GGA-PBE run on GaSb (remark: without LO-TO splitting) finished: ω_max(Γ) = 210 cm^-1; vs expt.: highest zone-centre phonon 225.6 cm⁻¹ (zinc blende, Raman scattering)
GGA-PBEsol run on full-Heusler Ga2RhLi (remark: without LO-TO splitting) finished: ω_max(Γ) = 396 cm^-1
r²SCAN run on AlB2-type NbB2, +1% equibiaxial strain in (11-20) (remark: without LO-TO splitting) finished: ω_max(Γ) = 799 cm^-1
GGA-PBEsol run on rhombohedral AlLaO3 (R-3c), P = 3 GPa (remark: without LO-TO splitting) finished: ω_max(Γ) = 773 cm^-1
r²SCAN run on rock-salt ZrC, P = 2 GPa (remark: without LO-TO splitting) finished: ω_max(Γ) = 413 cm^-1; vs expt.: ZrC (Fm-3m) at ambient pressure: zone-centre TO phonon 13 THz (zone-centre optical mode, TO and LO not distinguished)
GGA-PBE run on rock-salt PbSe, P = 4 GPa (remark: without LO-TO splitting) finished: ω_max(Γ) = 66 cm^-1; vs expt.: PbSe (NaCl type, Fm-3m) at ambient pressure: zone-centre TO phonon 44 cm⁻¹ (77 K)
GGA-PBEsol run on Li3Sb (Fm-3m), uniaxial strain ε = +0.5% along [111] (remark: without LO-TO splitting) finished: ω_max(Γ) = 344 cm^-1
GGA-PBEsol run on ScAg2Mg (Fm-3m) (remark: without LO-TO splitting) finished: ω_max(Γ) = 242 cm^-1